crystal, symmetry, case, lab value, method, result
Ge1 Mn1 Zn1, P2₁/m, -, -, PBE, largest spin moment on one atom 2.580 μB
α-TeVO₄, -, uniaxial strain ε = +1.5% along [100], -, PBE, "largest spin moment on one atom 0.994 μB; energy relative to the unstrained cell 0.620 meV/atom; uniaxial stress, positive in tension 1.252 GPa"
CoZnO3, R-3, -, -, B3LYP, largest spin moment on one atom 0.540 μB
S3 Se1 V1 W1, P3m1, -, -, HSE03, largest spin moment on one atom 0.998 μB
Ba2 Fe1 O6 Ti1, P4/mmm, cell parameters taken from Sr₂TiFeO₆, -, HSE06, largest spin moment on one atom 3.377 μB
F5 Ni1 Rb3, P4/mbm, -, -, PBE+U, largest spin moment on one atom 1.780 μB
rhombohedral CrBr₃, -, -, "ordered moment 2.83 μB (rhombohedral BiI3 type, for Cr, polarized neutron diffraction)", LDA, largest spin moment on one atom 2.811 μB
calcite-type CoCO₃, -, uniaxial strain ε = +1.5% along [0001], -, PBEsol, largest spin moment on one atom 2.500 μB
Ni₂SiO₄ spinel, -, -, "Ni2SiO4 (Pnma): ordered moment 2.08 μB (for Ni, the larger of two sites' moments, at 2 K, by neutron diffraction, on a powder)", r2SCAN, largest spin moment on one atom 1.660 μB
Fe6AgP4, P-6m2, -, -, PBE, largest spin moment on one atom 1.030 μB
Ni3 O6 S1, R3, -, -, LAK, largest spin moment on one atom 1.636 μB
Cl4 Co1 Li2, Cmmm, -, "ordered moment 2.1 μB (for Co, 1.5 K, zero-field neutron powder diffraction)", r2SCAN, largest spin moment on one atom 2.563 μB